Calculated properties

DFT (PBEsol) gives SnHfSi2O8 (space group Pm) (Pm order with 44% unlike pairs) a V/N of 10.0 Å^3/atom.
HSE06@PBE predicts that monoclinic Ge1 N8 Si4 Sn1 (space group Pm, #6) (+3% (001) biaxial strain) has a calculated band gap Eg of 3.74 eV.
BLYP gives rhombohedral C5 Mo1 Ta4 (space group R3̄m, #166) (-0.75% (101̄0) biaxial strain) an average DOS within approximately ±0.2 eV of the Fermi level of 0.364 states/eV per atom.
DFT (PBEsol) gives trigonal Cu1 Pt1 Sn2 (space group P3̄m1, #164) a lowest optical-branch frequency at the BZ center (negative for an imaginary mode) of 100.7 cm^-1.
r2SCAN+rVV10 gives monoclinic Ge3 Pb1 Te4 (space group Pm, #6) a calculated density of 6.625 g/cm3, an average nearest-neighbor distance ⟨dNN⟩ of 2.813 Å, a unit-cell parameter a of 4.398 Å, a b lattice parameter of 4.219 Å, a c-axis lattice parameter of 12.70 Å and a ∠(a, c) of the conventional cell of 95.76 deg.
In experiments on AlSb (F-43m), the volume is 28.86 Å³/atom (diffraction). DFT-LDA predicts that wurtzite aluminium antimonide (space group P6₃mc, #186) has a V/N of 28.8 Å^3/atom.
DFT (PBE) predicts that orthorhombic Ni1 Si2 Zr1 (space group Pmn2₁, #31) (-1.6% (001) biaxial strain) has an average DOS within approximately ±0.2 eV of the Fermi level of 0.312 states/eV per atom, an elastic strain energy of 6.815 meV/atom and an average of the two in-plane principal stresses (tension taken as positive) of -4.517 GPa.
DFT (PBE) gives orthorhombic Hg4 Pb1 S5 (space group Imm2, #44) (-2% (100) biaxial strain) a V/N of 28.1 Å^3/atom.
DFT (PBE) gives Si2CO6 (space group C222) an effective mass of electrons of 0.54 m₀.
DFT (PBEsol) gives tetragonal Ga2 N1 Sb1 (space group P4̄m2, #115) a calculated band gap Eg of 0.00 eV.
PBE+D3(BJ) gives tetragonal O2 Sn1 Zn1 (space group P4mm, #99) (at 4 GPa) a V/N of 14.8 Å^3/atom.
In experiments on SiO2 (P3121), the formation enthalpy is -910.94 kJ/mol (alpha, 298 K). RPBE predicts that α-quartz SiO2 (space group P3121) (remark: doubtful: it includes the strain energy of another functional's geometry) has a heat of formation of -2.68 eV atom⁻¹.
PBE+D3(BJ) gives hexagonal Hg1 Te3 Zn2 (space group P6₃mc, #186) a heat of formation of -0.26 eV atom⁻¹.
LAK gives rock-salt caesium chloride an effective mass of electrons of 0.42 m₀.
DFT (PBEsol) gives BaSrPb2O6 (space group P4mm) a heat of formation of -1.73 eV atom⁻¹.
Experiment gives unstrained BaS (rock salt, Fm-3m) a band gap of 3.8 eV (indirect). GW (G0W0 from LDA) gives rock-salt barium monosulfide (space group Fm3̄m, #225) (uniaxial strain ∥ [110]: +2%) a calculated band gap Eg of 3.47 eV.